SevenNet-0 (machine-learned potential) run on orthorhombic Ge1 Ni1 Pt1 Si1 (Pmn21, No. 31) finished: K0 = 141 GPa
GW (G₀W₀@PBE) run on tetragonal O2 Ti1 (P42/nmc, No. 137), lattice parameters set to HfO2 values finished: computed bandgap = 2.91 eV; vs expt.: O2 Ti1 (TiO2(B)): band gap = 3.0 eV (n-type)
PBEsol run on monoclinic Al2 In1 N4 Sc1 (Pm, No. 6) finished: shortest Sc–neighbor distance in the first coordination shell = 2.059 Å, longest center-to-vertex distance in the Sc coordination polyhedron = 2.139 Å
rSCAN run on HfSnO4 (P-4m2) (remark: doubtful: it includes the strain energy of another functional's geometry) finished: ΔHf = -2.81 eV per atom
PBE run on monoclinic ordered Ga0.75Al0.25N (Cm, No. 8), +3% biaxial strain parallel to (001) finished: longest center-to-vertex distance in the N coordination polyhedron = 2.029 Å, perpendicular strain ε⊥ along the (001) normal = -2.426 %
PBE run on rutile-type WO2 finished: average volume per atom = 11.1 Å3/atom; vs expt.: WO2 (P21/c): volume = 11.09 Å³/atom (diffraction)
PBE+D3 run on In2GaAlSb4 (I-4) finished: electron band mass = 0.02 m₀
LDA run on tetragonal La2 Mo1 Sb1 Se2 (P-4m2, No. 115), under an applied pressure of 3 GPa finished: average volume per atom = 24.3 Å3/atom
rSCAN run on rhombohedral ordered Ge2.5Si0.5N4 (R-3m, No. 166), -2.4% [1-100] uniaxial strain (remark: doubtful) finished: harmonic mean of the directional hole effective masses = 0.782 m₀
r2SCAN run on Pt (Fm-3m), at 8 GPa finished: a-axis lattice constant = 3.908 Å, ρ = 21.71 g/cm^3, mean nearest-neighbour (NN) spacing = 2.764 Å, shortest Pt–neighbor distance in the first coordination shell = 2.764 Å, longest center-to-vertex distance in the Pt coordination polyhedron = 2.764 Å, relative volume change = -2.685 %; vs expt.: Pt (Fm-3m) at ambient pressure: density = 21.45 g/cm³ (pure); Pt (fcc, Fm-3m) at ambient pressure: a = 3.924 Å (298 K)
PBE run on tetragonal Ca1 O6 Pb2 Sr1 (P4/mmm, No. 123) finished: ρ = 6.819 g/cm^3, mean nearest-neighbour (NN) spacing = 2.309 Å, a-axis lattice constant = 6.035 Å, lattice parameter c = 4.266 Å, mean Pb-site bond distance (CN = 6) = 2.134 Å
PBE run on orthorhombic Al4 Cu1 (Ccce, No. 68), lattice parameters set to PtAl4 values (remark: doubtful: the k-mesh, or the interpolation on it, may be too coarse) finished: average DOS within approximately ±0.2 eV of the Fermi level = 0.312 states/eV per atom